Calculated properties

When α-Li₂O (uniaxial [001] strain of +1.5%) is calculated with r2SCAN+D4 (remark: without LO-TO splitting), the maximum zone-center phonon frequency (no LO-TO splitting) is 552 cm⁻¹. As measured, unstrained Li2O (antifluorite, Fm-3m) has a highest zone-centre phonon of 520 cm⁻¹ (powder, Raman spectroscopy). We ran SevenNet-0 (machine-learned potential) on ZrMn2O6 [P-31m] (on the lattice of TiMn2O6) (remark: without LO-TO splitting) and found that its maximum zone-center phonon frequency (no LO-TO splitting) is 731 cm⁻¹. When Na2CsNbO4 [I-42m] (-3% biaxial strain in the (001) plane) is calculated with DFT-r2SCAN (remark: without LO-TO splitting), the maximum zone-center phonon frequency (no LO-TO splitting) is 820 cm⁻¹. When In₂S₃ [R3̄c] ((112̄0) biaxial strain, ε = -1%) is calculated with DFT-r2SCAN (remark: without LO-TO splitting), the maximum zone-center phonon frequency (no LO-TO splitting) is 348 cm⁻¹. Measurements on unstrained In2S3 (beta, I41/amd) find a highest zone-centre phonon of 368 cm⁻¹ (300 K, Raman).